Computed values

formula  space group  functional  result  expt.
Mg6FeGa2  P-62m  r2SCAN meta-GGA  maximum local spin magnetic moment μ_spin within a sphere 2.84 μB  -
(N2H5)(N5)  P21/c  r²SCAN+rVV10  volume per atom 8.4 Å³/atom  volume 8.82 Å³/atom (150 K, diffraction)
Zr2V3Mn  R-3m  r2SCAN meta-GGA  L* value 82; CIE a* 2; color parameter b* 5; CIE 1976 a,b chroma 6  -
tetragonal NiRb3F7  P4/mbm  r²SCAN+U  energy separation between the two highest valence bands 0.00 eV  -
trigonal YGdCs2O4  P-3m1  r2SCAN meta-GGA  maximum local spin magnetic moment μ_spin within a sphere 6.87 μB  -
monoclinic CuLaSe2  P2/m  r²SCAN+rVV10 shifted to the HSE06 gap  n(589 nm) nearly ⊥ ab 3.17; RI at 589 nm (along b) 3.34; refractive index at 589 nm for light polarized at 8° to a 3.49  -
tetragonal Sn3PtSr  I4mm  r2SCAN meta-GGA  real part of the dielectric constant at a wavelength of 633 nm 2.4; Im(ε) at 633 nm 23  -
tetragonal In4IrY5  P4/mmm  r2SCAN meta-GGA  Fermi-level density of states 0.45 per eV per atom  -
hexagonal InZnLa  P6_3/mmc  r2SCAN meta-GGA  fractional change in magnetic moment per fractional change in volume -2.92; hydrostatic bulk modulus 55.9 GPa  -
cubic AlRh2Sc  Fm-3m  r2SCAN meta-GGA  nearest-neighbour bond length d(Rh–Al) 2.68 Å; nearest-neighbour bond length d(Sc–Rh) 2.68 Å  -
orthorhombic Co5Si  Cmmm  r2SCAN meta-GGA  shear modulus G 105 GPa; E-modulus 270 GPa; Poisson's ratio σ 0.29; crystallographic density Dx 8.23 g cm⁻³; hydrostatic bulk modulus 210 GPa; universal anisotropy index (5G_V/GR + KV/KR − 6) 1.3  -
triclinic CaFe2Se4O12  P1  r²SCAN+U  average atomic basin volume of calcium from Bader analysis 13.2 Å3; average atomic basin volume of iron from Bader analysis 7.6 Å3; average atomic basin volume of selenium from Bader analysis 14.5 Å3; average atomic basin volume of oxygen from Bader analysis 14.5 Å3  -
rhombohedral Al2InCsBr8  R-3  r²SCAN+rVV10  average atomic basin volume of cesium from Bader analysis 39.2 Å3; average atomic basin volume of indium from Bader analysis 32.5 Å3; average atomic basin volume of aluminum from Bader analysis 5.3 Å3; average atomic basin volume of bromine from Bader analysis 41.8 Å3  -
CaZrBi2  R-3m  HSE06 hybrid DFT  calculated band gap Eg 0.00 eV  -
trigonal Fe8Mo3Hf  P3m1  r2SCAN meta-GGA  E_form 0.06 eV per atom  -
monoclinic AgCu3  C2/c  r2SCAN meta-GGA  reflectance (λ = 450 nm) 56 %; reflectance (λ = 550 nm) 67 %; reflectance (λ = 633 nm) 76 %; reflectance (λ = 650 nm) 79 %  -
hexagonal BiAg2Sr2As  P-6m2  r²SCAN+rVV10  L* value 75; CIE a* -4; color parameter b* -5; CIE 1976 a,b chroma 7  -
orthorhombic trinickel phosphide (Ni3P)  Pnma  r2SCAN meta-GGA  E_form -0.42 eV per atom  Ni3P (I-4): formation enthalpy -50.2 kcal/mol (298 K)
orthorhombic ZrInMnSe3  Cmcm  r2SCAN meta-GGA  E_form -1.02 eV per atom  -
Ba4Te3F2  C2/m  r²SCAN+rVV10  effective hole mass along a direction tilted 12° from the normal to the b–c plane 0.40 m_e; hole effective mass along [010] 1.5 m_e; mh* (12° from c) 8.6 m_e  -
monoclinic K4Ti2(O2)2F8·H2O  C2/c  r²SCAN shifted to the HSE06 gap  long-wavelength index of refraction 1.53; high-frequency relative permittivity 2.35; n at 589 nm 1.55; birefringence Δn at long wavelengths 0.088; double refraction for 589 nm light 0.102; Abbe value 43  -
rhombohedral AgK2Fr3Sb2  R-3m  r²SCAN+rVV10  E_form -0.52 eV per atom  -
Ca3HfTa3N8  R-3m  r2SCAN meta-GGA  Ca 3d projected DOS at the Fermi level (states/eV per Ca atom) 0.16; Hf 5d projected DOS at the Fermi level (states/eV per Hf atom) 0.072; Ta 5d projected DOS at the Fermi level (states/eV per Ta atom) 0.36; N 2p projected DOS at the Fermi level (states/eV per N atom) 0.057  -
orthorhombic PtPdTa  Ama2  r2SCAN meta-GGA  N(EF) with SOC 0.38 per eV per atom  -